DFT results

Formula & Space group & Case & Functional & Remark & Result & measured \\
\hline
potassium vanadium bromide (K2VBr6) & #12 & (001) slab, 11.8 Å slab & HSE06 & - & computed Eg 1.9 eV & - \\
Sr3CoIrO6 & R-3c & Nb substituting for Ir, 1 in 4 & r2SCAN & - & length of lattice vector a 9.661 Å; length of lattice vector c 11.11 Å; average nearest-neighbor distance at the 6-coordinate dopant site 1.994 Å; ΔV/V (per-atom volumes) 1.772 % & - \\
K-Li-Ac-Bi compound KLi2AcBi2 & #164 & (11-20) slab, 7.3 Å slab & PET-OMat-S (machine-learned potential) & - & specific surface energy 0.5 J m⁻² & - \\
LaMnSbO6(11-20) & #149 & 5.1 Å slab & HISS & - & computed Eg 3.9 eV & - \\
lanthanum yttrium sulfide (LaY3S6) & #11 & (010) slab, 4.0 Å slab & PET-OMAD-S (machine-learned potential) & - & specific surface energy 0.5 J m⁻² & - \\
Ti3Au4Al & I4/mmm & (100) surface, 6.6 Å film & HISS & - & mean density of states in a window of roughly ±0.2 eV centred on EF 0.265 states/eV per atom; spin polarisation near the Fermi level 0.18 %; maximum spin magnetic moment on a single atom 1.508 Bohr magnetons & - \\
Co-Rh-Cu-Al compound CoRh3Cu4Al8 & #44 & - & r2SCAN & - & density 6.727 g/cm^3; average nearest-neighbor distance 2.516 Å; length of lattice vector a 5.052 Å; unit cell dimension b 8.017 Å; length of lattice vector c 10.21 Å; mean interatomic distance between rhodium and its 14 nearest neighbouring atoms 2.740 Å & - \\
tetragonal tungsten trioxide & #130 & Fe_{W} defect, 1 in every 8 substituted & DD-RSH-CAM & - & computed energy gap between occupied and unoccupied states 0.912 eV; net μ_spin per cell 8 Bohr magnetons; maximum spin magnetic moment on a single atom 4.006 Bohr magnetons & - \\
barium magnesium germanide (BaMgGe) & #198 & - & r²SCAN+D3(BJ)-ATM & - & average volume per atom 31 Å³ per atom & BaMgGe (P4/nmm): volume = 28.42 Å³/atom (diffraction) \\
titanium tin platinum selenide (TiSnPtSe6) & #149 & - & vdW-DF2 & - & maximum zone-centre phonon frequency ω_max of the modelled cell 196.9 cm⁻¹ & - \\
calcium silver germanide (CaAg2Ge2) & #139 & Ge_{Ag}^0 defect, 25-atom supercell & PBEsol & - & mean density of states in a window of roughly ±0.4 eV centred on EF 0.272 states/eV per atom & - \\
barium calcium iridium oxide (Ba3CaIr2O9) & #164 & - & BEEF-vdW & - & mean density of states in a window of roughly ±0.4 eV centred on EF 0.406 states/eV per atom; spin polarisation near the Fermi level -7.76 %; maximum spin magnetic moment on a single atom 1.099 Bohr magnetons & - \\
In2Al2N3P & #6 & V_{P}^0 defect, relative to the pure elements, supercell of 32 atoms & HSE06 & doubtful: it includes the strain energy of another functional's geometry & formation enthalpy -0.6 eV & - \\
magnesium cadmium zinc oxide (Mg2CdZn2O5) & #166 & Cd_{Mg}^0 defect, 40-atom supercell & r2SCAN & - & mean outward NN displacement Δr around the defect 0.118 Å; maximum host-atom displacement Δr_max 0.122 Å & - \\
Ba3Ru4Ga4 & I-43m & - & r2SCAN & - & formation enthalpy -0.3 eV/atom & - \\
V-Pt-Au compound V4Pt5Au & #123 & - & r2SCAN & - & formation enthalpy -0.5 eV/atom & - \\
silicon phosphide (SiP) & - & P_{Si}^0 defect in a sheet, supercell of 64 atoms, under phosphorus-rich conditions & PBEsol & - & formation enthalpy 1.0 eV & - \\
titanium telluride (Ti2Te3) & #12 & (010) slab, 3.7 Å slab & HSE06 & - & valence band maximum below the vacuum level 5.5 eV & - \\
Ca-Y-Cu-Ga compound CaYCu2Ga4 & #38 & (110) slab, 3.6 Å slab & r2SCAN & - & specific surface energy 1.1 J m⁻² & - \\
TaW3S4Se4 & Pm & Bi substituting for W (site 3 of 3), 1 in 6 & GAM & doubtful: it includes the strain energy of another functional's geometry & energy of substitution 4.6 eV & - \\
Sc-Ru-Co-Sn compound Sc3RuCo2Sn3 & #189 & (10-10) slab, 12.8 Å slab & r2SCAN & - & mean density of states in a window of roughly ±0.2 eV centred on EF 0.627 states/eV per atom; spin polarisation near the Fermi level 18.68 %; maximum spin magnetic moment on a single atom 1.053 Bohr magnetons & - \\
MnFe4Al3 & P4/mmm & (110) surface, 4.0 Å film & PET-OMat-S (machine-learned potential) & - & specific surface energy 1.9 J m⁻² & - \\
indium tin bismuth antimonide (In4Sn4BiSb3) & #156 & - & SOGGA11 & doubtful: it includes the strain energy of another functional's geometry & formation enthalpy -0.1 eV/atom & - \\
Ni-In compound NiIn3 & #136 & - & PBEsol & - & mean density of states in a window of roughly ±0.4 eV centred on EF 0.482 states/eV per atom & - \\